Formula & Space group & Theory & Remark & Result & experiment \\
\hline
ZnSr$_2$N$_2$ & I4/mmm & GGA-PBE & - & volume 19 Å³ per atom & volume 19.24 Å³/atom (diffraction) \\
GeSiO$_4$ & P2/m & DFT-LDA & doubtful: it includes the strain energy of another functional's geometry & energy relative to the Pmn21 order -3.267 meV/atom & - \\